First-principles data

Hf2CdC in P63/mmc was studied in DFT-r2SCAN, where its total magnetic moment per atom equals 0.00 Bohr magnetons per atom. ZrAuZn2 in #63 was studied in DFT-r2SCAN, where its B_0 equals 126 GPa. Within DFT-r2SCAN, AuGaSn in #129 is found to have a root mean square Fermi velocity of 10.48 10⁵ m/s. ordered Mg0.75Zn0.25Se in #215 was studied in perturbation theory (r2SCAN), where its ε_∞ (AMSET input) equals 4.7. yttrium gallium garnet (Y3Ga5O12) was studied in r2SCANh, where its total magnetic moment per atom equals 0.00 Bohr magnetons per atom. Experimentally, KAg2SbS4 (I-42m) has a volume of 25.01 Å³/atom (diffraction). KAg2SbS4 in #23 (no spin) was studied in DFT-r2SCAN, where its average volume per atom equals 25.6 Å^3/atom. Within HSEsol, of the electrons alone, at long wavelengths, NaSmS2 in R-3m is found to have a birefringence δ of 0.266 and a n of 2.205. Within DFT-r2SCAN, ordered Mg0.2Zn0.8Se in #36 is found to have a ΔE_f of -0.97 eV/atom. Ta3Cu in #123 (spin-orbit: if heavy) was studied in Ziman's formula (on r2SCAN's electron-phonon coupling, with PBEsol's spin-orbit correction), where its (1/ρ)(dρ/dT) of the phonon-limited resistivity at 300 K in r2SCAN with any SOC correction equals 0.349 % per K. MgZrN2 in #156 was studied in DFT-HSE06, where its total magnetic moment per atom equals 0.00 Bohr magnetons per atom. The (100) surface of Y4PtTe in Pnma was studied in DFT-r2SCAN, where its surface energy per unit area equals 0.88 J/m^2. Within DFT-r2SCAN, LaPtSi2 in #63 is found to have an average volume per atom of 19.7 Å^3/atom. Within DFT-HSE06, Ba3TiS5 in #140 is found to have a calculated E_g of 2.25 eV. Within DFT-PBEsol, GaSiO3 in #4 is found to have a total magnetic moment per atom of 0.00 Bohr magnetons per atom. A (101) slab of Ta2Cr2C3 in #12 (no spin) was studied in DFT-PBEsol, where its surface energy per unit area equals 2.51 J/m^2. VAl in Cmmm was studied in DFT-r2SCAN, where its B_0 equals 113 GPa. Li3YIn4 in #166 was studied in r2SCAN+rVV10, for the best-conducting or the mean polarisation, where its lowest plasmon excitation energy (polarization-averaged or polarized along the best-conducting direction) equals 11.89 eV. Within Boltzmann equation in r2SCAN+U, YMoO3 in #62 is found to have a coherence fraction κ_C/κ_L at 300 K (r2SCAN+U, BTE) of 30.15 % and an average frequency-normalised phonon broadening at 300 K from r2SCAN+U Boltzmann transport calculations of 6.55 %. Within AMSET without the carriers' screening of phonons (r2SCAN's bands fitted to HSE06's, with spin-orbit coupling), AgPN2 in #122 (temperature: 900, bands: hse06, carriers: holes, doping: 19) is found to have a μ_h (AMSET, 900 K) of 2 cm²/(V s), a second-best-axis μ_p at 900 K computed with AMSET of 2 cm²/(V s), a polar optical phonon (POP) fraction of intrinsic hole scattering at 900 K of 98 %, an inverse hole lifetime due to polar phonons in the impurity-free crystal at 900 K of 331.4 per ps, a μ_h (p = 10¹⁹ cm⁻³, 900 K, AMSET) of 2 cm²/(V s) and an AMSET-predicted p-type electrical conductivity at a carrier density of 10¹⁹ cm⁻³ and T = 900 K of 3 S/cm. Within r2SCAN+rVV10, from the Fermi surface, Ta5Ge2As in #140 is found to have a mean plasma energy ħω_p of 4.81 eV. Within DFT-r2SCAN, a (110) slab of Mn2GaGe in #4 is found to have a surface energy per unit area of 1.13 J/m^2. Within DFT-r2SCAN, ScPtSi2 in Pnma is found to have a r2SCAN resistivity of a square wire of width 8 nm at 300 K of 32.2 μΩ cm. Measurements on CsSmCdSe3 (Cmcm) find a band gap of 2.47 eV (single crystal, (010) face). Within DFT-r2SCAN, CsSmCdSe3 in Cmcm (remark: 4f levels left out) is found to have a calculated E_g of 2.59 eV. A (213) slab of In3Se4 in #121 was studied in r2SCAN+rVV10, where its surface energy per unit area equals 0.27 J/m^2.